Q: What does MS2 give for tetragonal NbRu?
A: The density of states within about 0.4 eV of the Fermi level is 1.113 states/eV per atom.

Q: What does r2SCAN give for a (110)-oriented surface of CuAl₈ (I4/mmm) (film 11.9 angstroms in thickness)?
A: The surface energy is 1.09 J/m2.

Task: estimate the HSE06 result for a (110) film of BaInTaO5 (about 11 Å thick (on the ordered crystal's own axes), with Ca for the outermost Ba).
Answer: computed smallest direct gap 4.312 eV

Q: What does HSE06 give for a (110)-oriented surface of Bi₃Te₂Se₂ (C2/m) (film 12.5 angstroms in thickness)?
A: The work function is 4.06 eV.

Q: What does HSE06 give for a (100)-oriented surface of PtNi₂ (C2/m) (film 11.6 angstroms in thickness)?
A: The computed band gap is 0.00 eV.

Q: What does PBEsol give for a neutral Pt vacancy in Pt2Pd7 (P-31m) (27-atom cell)?
A: The density of states within about 0.4 eV of the Fermi level is 1.633 states/eV per atom.

Task: estimate the r2SCAN result for a neutral oxygen vacancy in K₃ReC₄N₄O₂ (P1̄) (28 atoms/cell).
Answer: net spin moment of the cell 2 μB

Task: estimate the r2SCAN result for substitutional zinc on the nickel site in Na₂NiH₄ (I4/mmm) (1 of 9 replaced).
Answer: density of states within about 0.4 eV of the Fermi level 0.145 states/eV per atom

Q: What does PBEsol give for the (100) surface of Cs2MoOBr5 (I4mm) (15.0 Å film)?
A: The net moment is 0.11 μB/atom.

Task: estimate the r²SCAN+rVV10 result for a (112̄0)-oriented surface of YNi₄ZnSn₂ (R3̄m) (film 6.3 angstroms in thickness) (remark: doubtful).
Answer: density of states within about 0.2 eV of the Fermi level 0.574 states/eV per atom

Q: What does TM give for a sheet of NbWS3Se (Pm) (1 layer)?
A: The density of states within about 0.2 eV of the Fermi level is 0.437 states/eV per atom.

Task: estimate the HSE06 result for a (110)-oriented surface of Ti₃Nb₂Ru₅ (P4/mmm) (film 4.3 angstroms in thickness).
Answer: work function 4.36 eV

Task: estimate the PBEsol result for a (100)-oriented surface of Gd₂CuO₄ (I4/mmm) (film 3.9 angstroms in thickness).
Answer: work function 4.76 eV

Q: What does PBEsol give for substitutional hafnium on the zirconium site (site 1 of 3) in Zr₆TiC₇ (C2/m) (1 of 18 replaced)?
A: The density of states within about 0.4 eV of the Fermi level is 0.167 states/eV per atom.

When undoped ZnSnAs2 (I-42d) is measured, the band gap is 0.65 eV.
Q: What does SCAN0 give for substitutional magnesium on the zinc site in chalcopyrite ZnSnAs₂ (1 of 8 replaced)?
A: The computed widest gap near the Fermi level is 1.339 eV and the computed gap between filled and empty levels is 1.339 eV.

Q: What does r2SCAN give for Pd₂P (Cmc2₁) (remark: doubtful: it includes the strain energy of another functional's geometry)?
A: The energy of formation is -0.43 eV/atom.

Q: What does r2SCAN give for a neutral Pt-on-La antisite (next to 7 Pt) in La4Pt3Au (Pmm2) (32-atom cell, from the pure elements) (remark: doubtful)?
A: The defect formation energy is 2.04 eV.

Task: estimate the PBEsol result for a (101̄0)-oriented surface of ZrPd₄Al₃ (R3̄m) (film 3.8 angstroms in thickness).
Answer: work function 3.91 eV

Q: What does r2SCAN give for a (101)-oriented surface of Ti₄NbGe₃ (I4/mcm) (film 11.3 angstroms in thickness)?
A: The surface energy is 1.85 J/m2.

In the lab, PtO2 (P-3m1) shows a band gap of 1.8 eV (nanostructure, quoted from Jin et al.).
Q: What does LDA give for a neutral oxygen vacancy in β-PtO₂ (24 atoms/cell)?
A: The computed widest gap near the Fermi level is 0.297 eV and the computed gap between filled and empty levels is 0.297 eV.

Q: What does r2SCAN give for Ca4Zn4As3PH4 (Cm) (remark: doubtful)?
A: The mean electron mass is 0.41 m_e.

Q: What does rMS-RPBEl give for a (112̄0)-oriented surface of MgHf₂Ni₄Al (P3̄m1) (film 10.3 angstroms in thickness)?
A: The density of states within about 0.2 eV of the Fermi level is 0.671 states/eV per atom.

Q: What does r²SCAN+rVV10 give for substitutional cadmium on the indium site (site 3 of 3) in ordered In₀.₅Al₀.₅P₀.₅Sb₀.₅ (Pmm2) (1 of 6 replaced) (remark: doubtful)?
A: The net spin moment of the cell is 0.314 μB and the largest spin moment on one atom is 0.056 μB.

Task: estimate the DSH result for a neutral Na-on-Li antisite in NaLiBe2P2 (P-3m1) (54-atom cell).
Answer: computed widest gap near the Fermi level 2.512 eV and computed gap between filled and empty levels 2.512 eV

Q: What does r2SCAN give for a (010)-oriented surface of Ba₂Al (C2/m) (film 9.1 angstroms in thickness)?
A: The surface energy is 0.32 J/m2.

Task: estimate the PBEsol result for substitutional hafnium on the tantalum site (site 1 of 3) in Ta₃Nb₂C₂N₃ (P3m1) (1 of 12 replaced).
Answer: substitution energy 0.29 eV

Task: estimate the MACE-MPA-0 (machine-learned potential) result for Pb₃Sn₃Te₅Se (C2/m).
Answer: volume 33.2 Å³/atom

Q: What does TM give for substitutional hafnium on the titanium site in TiMoSi (P31m) (1 of 9 replaced) (remark: doubtful: it includes the strain energy of another functional's geometry)?
A: The substitution energy is -0.07 eV.

Q: What does vdW-DF3-opt1 give for La3Sb (Pm-3m)?
A: The density of states within about 0.2 eV of the Fermi level is 1.197 states/eV per atom and the mean Fermi velocity is 4.055 10⁵ m/s.

Task: estimate the PBEsol result for a neutral beryllium vacancy in BeHg₃Te₄ (P4̄3m) (pure-element reservoirs, 32-atom supercell) (remark: doubtful).
Answer: defect formation energy 1.17 eV

Q: What does PBEsol give for a (100)-oriented surface of ordered In₀.₆Ga₀.₄Te₀.₆Se₀.₄ (I4/mmm) (film 8.3 angstroms in thickness)?
A: The surface energy is 0.27 J/m2.

Task: estimate the r²SCAN+rVV10 result for Fe3SnC (Pm-3m).
Answer: density of states within about 0.4 eV of the Fermi level 0.793 states/eV per atom